Simulation summary

Crystal, Symmetry, lab value, Functional, Remark, Result
tetragonal BaCo6As2, "P4/mmm, No. 123", -, MGGAC, -, total magnetic moment per atom 1.14 Bohr magnetons per atom
tetragonal Mn7CuO8, "P4/mmm, No. 123", -, HSE06, not the ground state, E_form -1.66 eV/atom
Al2Ga3P4As, R3m, -, PET-OMAD-S (machine-learned potential), -, incompressibility 77 GPa
rhombohedral CB4Cl6O, "R3m, No. 160", "volume = 22.69 Å³/atom (292 K, diffraction)", HSE06+D3, -, V/N 23.0 Å³/atom